First-principles data

IrMoO₅ (Pmma, No. 51), under +1.2% shear between [001] and [010] by DFT-r2SCAN -> DOS near EF (about ±0.4 eV) 0.344 states/eV per atom, elastic strain energy 0.340 meV per atom, shearing stress 0.821 GPa
kochkarite (PbBi₄Te₇) (P3̄m1, No. 164), +1.5% (0001) biaxial strain, out-of-plane dimension fixed by GFN1-xTB (tight binding) -> elastic strain energy 6.046 meV per atom, average in-plane stress (σxx + σyy)/2 (tensile > 0) 1.984 GPa
W₃Ti₄MoSi₈ (Pm, No. 6), (010) plane strained biaxially by +1.6% by DFT-r2SCAN -> longest W bond length in the first coordination shell 2.660 Å, strain component in the direction normal to (010) -1.910 %
MoSeTe (R3m) by r2SCAN+rVV10 -> G_VRH 29.66 GPa, isotropic Young's modulus in the Voigt–Reuss–Hill (VRH) scheme 73.05 GPa, C11 153.9 GPa, C12 38.69 GPa, C13 15.36 GPa
beta-TeO₃, under +3.38% shear between [0001] and [112̄0] by DFT-PBEsol -> theoretical smallest direct gap 1.364 eV
BP (P6₃/mmc, No. 194), -0.5% axial strain in the [11̄00] direction by DFT (LDA) -> average volume per atom 15.3 A^3/atom; vs experiment: unstrained BP (F-43m): volume 11.77 Å³/atom (diffraction)
Sc₅BN₆ (P3m1, No. 156) by DFT-r2SCAN -> CBM effective mass 0.35 m₀
Mg₂ZnO₃ (P3̄m1, No. 164), -0.5% axial strain in the [0001] direction by PBEsol+D3(BJ) -> average volume per atom 9.2 A^3/atom
InGa₃N₂As₂ (Pm, No. 6), at 8 GPa by DFT-PBE -> longest As bond length in the first coordination shell 2.588 Å, ΔV/V0 -7.761 %
Fe₅Co₂Pd₃ (P4/mmm, No. 123) by DFT (LDA) -> N(EF) 0.951 states/eV per atom, spin polarization P close to the Fermi level -65.53 %, maximum local spin moment 3.014 Bohr magnetons
MnCoNiGe (F4̄3m, No. 216) by revPBE -> theoretical band gap 0.00 eV
Ba₂ZrTiO₆ (Pmm2, No. 25) by rVV10 (remark: doubtful: it includes the strain energy of another functional's geometry) -> formation energy -3.42 eV/atom
GeSi₅ (C2/m, No. 12), +1% axial strain in the [010] direction by GFN1-xTB (tight binding) -> elastic strain energy 0.833 meV per atom, applied uniaxial stress (σ > 0 for tension) 1.166 GPa
Ti3Fe5 (Im-3m) by DFT (LDA) -> DOS near EF (about ±0.2 eV) 0.661 states/eV per atom, spin polarization P close to the Fermi level 43.07 %, maximum local spin moment 2.272 Bohr magnetons
Fe₃CoB₄ (Pm, No. 6) by DFT (LDA) -> total magnetic moment per atom 0.43 Bohr magnetons per atom
hexagonal K₃Sb by DFT-PBEsol -> theoretical band gap 0.42 eV; vs experiment: band gap 1.1 eV (α)